Computed values

Within DFT (PBE), thortveitite-type In<sub>2</sub>Si<sub>2</sub>O<sub>7</sub> (biaxially strained by +2.25% in the (100) plane, cell otherwise fixed) is found to have a calculated lowest direct band-gap energy E<sub>dir</sub> of 2.287 eV.
PbSnTe2 in R-3m was studied in HSE06@PBE, where its calculated lowest direct band-gap energy E<sub>dir</sub> equals 0.535 eV.
Within DFT (PBE), La2ScAlO6 in P4/mmm (at 10 GPa) is found to have a calculated lowest direct band-gap energy E<sub>dir</sub> of 2.962 eV.
BiZrBaNaO<sub>6</sub> in #129 (-1.5% axial strain in the [110] direction) was studied in DFT (PBE), where its calculated lowest direct band-gap energy E<sub>dir</sub> equals 1.351 eV.
As measured, TiBaO3 (P4mm) has a smallest direct gap of 3.05 eV (298 K, optical absorption). tetragonal perovskite TiBaO<sub>3</sub> was studied in DFT (PBEsol), where its calculated lowest direct band-gap energy E<sub>dir</sub> equals 2.251 eV.
ordered Mg<sub>0.5</sub>Cd<sub>0.25</sub>Zn<sub>0.25</sub>O in #12 was studied in HSE06+D3(BJ)-ATM, where its calculated lowest direct band-gap energy E<sub>dir</sub> equals 3.039 eV.
In experiments on unstrained Si3N4 (P31c), the optical gap is 5.6 eV (powder, diffuse reflectance edge). Within DFT (PBEsol), alpha-Si<sub>3</sub>N<sub>4</sub> (+1.5% axial strain in the [1-100] direction) is found to have a calculated lowest direct band-gap energy E<sub>dir</sub> of 4.456 eV.
Within HSE06@PBE, BiSb<sub>3</sub>SeTe<sub>5</sub> in #8 (remark: doubtful: the step to a band edge, which was taken from another method's bands, may not hold here) is found to have a calculated lowest direct band-gap energy E<sub>dir</sub> of 0.360 eV.
Within DFT (PBEsol), Pb2AsTaO6 in Amm2 (+2% uniaxial strain along [001]) is found to have a calculated lowest direct band-gap energy E<sub>dir</sub> of 1.569 eV.
Within HSEsol, Ba2ZrPbO6 in P4/mmm is found to have a calculated lowest direct band-gap energy E<sub>dir</sub> of 1.714 eV.
Within hybrid DFT (HSE06), HfAl<sub>2</sub>Ba<sub>3</sub>O<sub>8</sub> in #8 is found to have a calculated lowest direct band-gap energy E<sub>dir</sub> of 4.632 eV.
Cd<sub>5</sub>PbS<sub>2</sub>Se<sub>4</sub> in #8 (uniaxially strained by +1.5% along [010], zero transverse strain) was studied in PBE0, where its calculated lowest direct band-gap energy E<sub>dir</sub> equals 2.817 eV.
In the lab, HfO2 (P21/c) shows a smallest direct gap of 5.61 eV (monoclinic, powder, 300 K, diffuse reflectance). Within PBE0@PBE, monoclinic HfO2 in P21/c is found to have a calculated lowest direct band-gap energy E<sub>dir</sub> of 6.596 eV.
Within HSEsol, Hf2ZrTiO8 in P-42m (-1.2% biaxial strain in the (001) plane) is found to have a calculated lowest direct band-gap energy E<sub>dir</sub> of 5.117 eV.
Within MS2, Ga<sub>3</sub>As<sub>2</sub>Sb in #156 (applied [11-20]–[1-100] shear of +4.5%) (remark: doubtful: the gap is so narrow that the bands may be crossed or inverted) is found to have a calculated lowest direct band-gap energy E<sub>dir</sub> of 0.299 eV.
Al<sub>2</sub>GeSiO<sub>7</sub> in #8 was studied in optB88-vdW, where its calculated lowest direct band-gap energy E<sub>dir</sub> equals 3.751 eV.
Within hybrid DFT (HSE06), a 2D form of CdBr<sub>2</sub> (in-plane strain: +0.75%, biaxial) is found to have a calculated lowest direct band-gap energy E<sub>dir</sub> of 4.191 eV.
In the lab, Mg0.5Zn0.5O (alloy, P63mc) shows a band gap of 4.5 eV (film). ordered Mg<sub>0.5</sub>Zn<sub>0.5</sub>O in #160 was studied in r²SCAN+rVV10, where its calculated lowest direct band-gap energy E<sub>dir</sub> equals 2.171 eV.
Within hybrid DFT (HSE06), PbGeO<sub>2</sub> in #129 is found to have a calculated lowest direct band-gap energy E<sub>dir</sub> of 2.418 eV.
Within DFT (PBE), ordered Sn<sub>0.75</sub>Ge<sub>0.25</sub>O<sub>2</sub> in #12 (-2.4% axial strain in the [010] direction) is found to have a calculated lowest direct band-gap energy E<sub>dir</sub> of 1.172 eV.
KLi2BN2 in I4/mmm (+1.5% biaxial strain in the (110) plane) was studied in DFT (r2SCAN), where its calculated lowest direct band-gap energy E<sub>dir</sub> equals 4.581 eV.
TiGeSiO<sub>6</sub> in #3 (-1.2% axial strain in the [001] direction) was studied in PBE0, where its calculated lowest direct band-gap energy E<sub>dir</sub> equals 6.848 eV.
Within DFT (PBE), TlKO<sub>2</sub> in #166 is found to have a calculated lowest direct band-gap energy E<sub>dir</sub> of 1.159 eV.
ordered Cd<sub>0.25</sub>Mg<sub>0.5</sub>Zn<sub>0.25</sub>S<sub>0.75</sub>Se<sub>0.25</sub> in #8 (-1.2% (001) biaxial strain) was studied in PBE0@PBE, where its calculated lowest direct band-gap energy E<sub>dir</sub> equals 3.767 eV.
Experiment gives ZrO2 (tetragonal, P42/nmc) a smallest direct gap of 5.87 eV (film, nanostructure, 5 nm layers in Al2O3 nanolaminate, Al2O3 absorption subtracted, optical transmission and reflection). Within GW (G₀W₀@LDA), tetragonal ZrO<sub>2</sub> is found to have a calculated lowest direct band-gap energy E<sub>dir</sub> of 5.904 eV.
Within DFT (PBEsol), a sheet of RuNiCl6 is found to have a calculated lowest direct band-gap energy E<sub>dir</sub> of 0.437 eV.
As measured, TiCaO3 (orthorhombic perovskite, Pnma) has a smallest direct gap of 3.5 eV (Gamma-Gamma, approximate). cubic TiCaO<sub>3</sub> in #221 was studied in hybrid DFT (HSE06), where its calculated lowest direct band-gap energy E<sub>dir</sub> equals 3.828 eV.
Within hybrid DFT (HSE06), Na2H2OTe in Pm is found to have a calculated lowest direct band-gap energy E<sub>dir</sub> of 2.533 eV.
Measurements on GaTe0.5Se0.5 (alloy, monoclinic, C2/m) find a band gap of 1.8 eV (nanostructure, photoluminescence). Within PBEsol+D3, ordered GaTe<sub>0.5</sub>Se<sub>0.5</sub> in #187 (remark: doubtful: the gap is so narrow that the bands may be crossed or inverted) is found to have a calculated lowest direct band-gap energy E<sub>dir</sub> of 0.132 eV.
HgClI in P-4m2 (+4.5% shear strain between [100] and [001]) was studied in HSE06@PBE, where its calculated lowest direct band-gap energy E<sub>dir</sub> equals 1.647 eV.
A 2D form of ordered Mo<sub>0.25</sub>W<sub>0.75</sub>S<sub>0.5</sub>Se<sub>1.5</sub> was studied in PW91, where its calculated lowest direct band-gap energy E<sub>dir</sub> equals 1.592 eV.
GaBNP in #187 (in the unit cell of AlBNP) was studied in PBE+D3(BJ) (remark: doubtful: the gap is so narrow that the bands may be crossed or inverted), where its calculated lowest direct band-gap energy E<sub>dir</sub> equals 0.366 eV.